DFT-r2SCAN predicts that tetragonal TlInTe2 (space group I4/mcm) has a mean atomic volume of 34.1 Å³/atom. In experiments on it, the volume is 32.38 Å³/atom (diffraction).
DFT-r2SCAN gives FeSi-type RuSi (space group #198) a mean atomic volume of 13.1 Å³/atom.
DFT-r2SCAN predicts that CsCl-type LuRh has a mean atomic volume of 18.5 Å³/atom. As measured, LuRh (Pm-3m) has a volume of 18.50 Å³/atom (diffraction).
r2SCAN+rVV10 predicts that Pb6WO6(BO3)2 (space group Cmcm) has a mean atomic volume of 16.1 Å³/atom.
DFT-r2SCAN predicts that Ba3Ir (space group P63/mcm) has a mean atomic volume of 51.3 Å³/atom.
DFT-HSE06 gives monoclinic MoO6Y2 a mean atomic volume of 12.7 Å³/atom. In the lab, MoO6Y2 (C2/c) shows a volume of 12.70 Å³/atom (diffraction).
DFT-r2SCAN predicts that tetragonal As3Cd4Cs (space group #123) has a mean atomic volume of 28.1 Å³/atom. Experiment gives As3Cd4Cs (P4/mmm) a volume of 27.29 Å³/atom (200 K, diffraction).
DFT-r2SCAN predicts that cubic Al3Fe2Si (space group #227) has a mean atomic volume of 12.9 Å³/atom.
MS2 predicts that cubic Cu4O4STe (space group #198) has a mean atomic volume of 13.5 Å³/atom.
DFT-r2SCAN gives GaAl3N4 (space group Pmn21) a mean atomic volume of 10.7 Å³/atom.
DFT-r2SCAN gives α-CdP2 a mean atomic volume of 23.4 Å³/atom. Experiment gives CdP2 (Pna21) a volume of 23.07 Å³/atom (diffraction).
r2SCAN+rVV10 predicts that monoclinic Ga2P4Sr3 (space group #15) has a mean atomic volume of 24.6 Å³/atom.
DFT-r2SCAN predicts that tetragonal MnO4Sr2 (space group #139) has a mean atomic volume of 12.8 Å³/atom. Experimentally, MnO4Sr2 (I4/mmm) has a volume of 12.80 Å³/atom (diffraction).
r2SCAN+rVV10 predicts that triclinic B6Ba3Ge2O16 (space group #2) has a mean atomic volume of 11.7 Å³/atom. Measurements on it find a volume of 11.74 Å³/atom (293 K, diffraction).
DFT-r2SCAN predicts that wurtzite-stannite CdCu2Se4Si has a mean atomic volume of 22.4 Å³/atom.
DFT-HSE06 predicts that AlSiS (space group R-3m) has a mean atomic volume of 23.1 Å³/atom.
r2SCAN+rVV10 predicts that tetragonal Mg4MnTe5 (space group #82) has a mean atomic volume of 33.0 Å³/atom.
DFT-r2SCAN gives LuMoC2 (space group R-3m) a mean atomic volume of 11.8 Å³/atom.
DFT-r2SCAN predicts that orthorhombic CaScTl (space group #62) (spin polarization neglected) has a mean atomic volume of 27.8 Å³/atom.
DFT-HSE06 gives ZnGaPS (space group Pmm2) a mean atomic volume of 20.4 Å³/atom.
DFT-HSE06 gives Cu2BeSnS4 (space group I-4) a mean atomic volume of 18.6 Å³/atom.
DFT-r2SCAN gives NaCl-type BiLa a mean atomic volume of 37.0 Å³/atom.
r2SCAN+rVV10 predicts that Ag2HgGeTeS3 (space group Cm) has a mean atomic volume of 24.4 Å³/atom.
DFT-r2SCAN predicts that Cr2TiTe4 (space group C2/m) has a mean atomic volume of 25.4 Å³/atom.
r2SCAN+U gives rhombohedral CrF6Zn (space group #148) a mean atomic volume of 11.9 Å³/atom.
DFT-r2SCAN gives orthorhombic Ge2Y (space group #63) a mean atomic volume of 21.5 Å³/atom.
DFT-r2SCAN gives triclinic Au4SbTl2 (space group #2) a mean atomic volume of 24.5 Å³/atom.
HSEsol predicts that tetragonal InS3Sc (space group #141) has a mean atomic volume of 22.7 Å³/atom.
DFT-r2SCAN predicts that FeNiAs4 (space group P21/c) has a mean atomic volume of 15.8 Å³/atom.
DFT-r2SCAN gives orthorhombic Bi4O4Se3 (space group #38) a mean atomic volume of 19.8 Å³/atom.
DFT-r2SCAN gives tetragonal Ag8NdZn4 (space group #139) a mean atomic volume of 17.5 Å³/atom.
DFT-HSE06 gives rhombohedral B2BaO6Sn (space group #148) a mean atomic volume of 12.9 Å³/atom.